Calculated properties

At the WC level, hexagonal YbHgSn (space group P6_3mc, no. 186) (+2% biaxial strain parallel to (0001), zero out-of-plane strain) (remark: doubtful) shows an electronic density of states near the Fermi level (within about 0.2 eV) of 1.093 states/eV per atom.
At the HSE06 hybrid DFT level, β-Mg2Si ((110) in-plane biaxial strain of +2%) shows a calculated bandgap of 0.5 eV. Experiment gives unstrained Mg2Si (Fm-3m) a band gap of 0.77 eV (extrapolated to 0 K).
At the DSH+SOC level, Sc7InO12 (space group Pm) shows a calculated bandgap of 5.3 eV.
According to r2SCAN meta-GGA, monoclinic ZnTiF6 (space group C2/m, no. 12) has a mean atomic volume of 14 Å3/atom.
At the HSE06 hybrid DFT level, monoclinic GaAl5P5As (space group Cm, no. 8) ((001) in-plane biaxial strain of +2%) shows a calculated lowest direct bandgap of 2.501 eV.
According to HSE06 hybrid DFT, orthorhombic TaCo2B4 (space group Immm, no. 71) has a mean atomic volume of 8 Å3/atom.
At the WC level, orthorhombic IrRh2 (space group Immm, no. 71) shows an electronic density of states near the Fermi level (within about 0.2 eV) of 1.120 states/eV per atom and an average v_F of 4.939 10⁵ m/s.
According to HISS, hexagonal ZrZnIn (space group P6_3/mmc, no. 194) has an electronic density of states near the Fermi level (within about 0.4 eV) of 0.271 states/eV per atom.